First-principles data

orthorhombic La₂Mn₄Sn₄Y (Immm, #71) by HISS (remark: not the ground state) → calculated band gap 0.00 eV
monoclinic P₂Sc₂Se₃Te₃ (Pm, #6), under 4 GPa pressure by evGW0@r²SCAN (remark: doubtful) → calculated band gap 0.42 eV
trigonal Ga₃Ge₂O₁₄Sr₃Ta (P321, #150), biaxial ε∥ = +2%, (0001) plane by DD-r²SCANH → calculated band gap 6.84 eV
CeSi2 (I41/amd) by HISS → calculated band gap 0.00 eV [measured: band gap = 0 eV (a metal, no gap)]
Hf3Se4Te2 (C2/m), at 1.5 GPa by HSE06+D3(BJ) → calculated band gap 0.32 eV
monoclinic In₂S₂ScSi (C2/c, #15), under 4 GPa pressure by r²SCAN → calculated band gap 0.00 eV
monoclinic C₁₀H₈N₂ (P2₁/c, #14) by BEEF-vdW → calculated band gap 3.36 eV
9R-zinc(II) sulfide by PBE0 → calculated band gap 4.10 eV [measured: ZnS (phase not stated): band gap = 3.68 eV (300 K, direct)]
trigonal O₆Sn₂Ti (P3̄1m, #162), P3̄1m site ordering, fraction of unlike pairs = 67% by MN15 → calculated band gap 5.88 eV
triclinic H₁₆Na₂O₁₂S (P1̄, #2), biaxial ε∥ = +2.25%, (001) plane by rVV10 → calculated band gap 4.76 eV
rhombohedral KO₃RbSn₂ (R3̄m, #166) by rSCAN → calculated band gap 1.31 eV
cubic HfNaNbO₆Pb (F4̄3m, #216) by MS2 → calculated band gap 2.90 eV